Computed values

## ordered Ga$_{0.5}$Al$_{1.5}$O$_3$ [R$\bar{3}$c]
PBE0 results
V/N: 9 Å3/atom

## Al$_2$FeTc [Fm$\bar{3}$m]
r2SCAN results
site magnetic moment (max.): 2.33 Bohr magnetons
magnetisation μ$_{0M}$: 0.00 T
modulus of the electron spin polarization P(E$_F$): 0.00 %
E(lowest non-FM order) − E(FM): -32 meV per magnetic atom

## AlAs$_{32}$Cd$_7$Mg$_8$MoSn$_{15}$ [P$\bar{4}$]
r2SCAN+rVV10 results
incompressibility: 57 GPa

## CoLi$_7$O$_{16}$(100) [C2/m]
r2SCAN results
surface formation energy: 0.6 J/m²

## Ga$_6$GdO$_{36}$Y$_{17}$ [Cm]
r2SCAN results
remark: the magnetic order is undecided
site magnetic moment (max.): 6.77 Bohr magnetons

## Ca$_2$I$_2$SrTe$_2$ [R$\bar{3}$m]
r2SCAN results
calculated VBM–CBM gap: 2.6 eV

## O1-CoO$_2$ [P$\bar{3}$m1]
r2SCAN results
ΔH$_f$: -1.0 eV/atom

## F$_5$NaSn$_2$ [P4$_2$/nbc]
r2SCAN results
V/N: 17 Å3/atom
measured: volume = 17.40 Å³/atom (diffraction)

## C40 NbSi$_2$, temperature: 1600
PET-MAD, by classical dynamics results
mean α$_L$ (300–1600 K) from uMLIP molecular dynamics: 10.9 10⁻⁶/K

## As$_5$In$_7$Te$_3$ [Cm]
r2SCAN+rVV10 results
incompressibility: 44 GPa

## FeGeOsRu$_2$Si$_3$ [P2$_1$]
r2SCAN results
remark: the magnetic order is undecided
magnetic moment: 0.3 μB/atom

## Nb3Al2C [P4132], (221) surface
r2SCAN+rVV10 results
surface formation energy: 2.7 J/m²

## Sr4La2Bi2Mg3NiTa4O24 [P-1]
r2SCAN results
ΔH$_f$: -3.0 eV/atom

## Mo$_5$N$_{29}$Ti$_{25}$ [P4]
r2SCAN results
ΔH$_f$: -1.7 eV/atom

## NbO$_{10}$V$_3$ [P$\bar{4}$m2]
the RPA on parting layers (on PBEsol's orbitals, with r2SCAN+rVV10's spacing and relaxation) results
RPA exfoliation energy: 19.9 meV/Å^2

## Ti2Pd2In [P4/mbm]
PBEsol results
V/N: 17 Å3/atom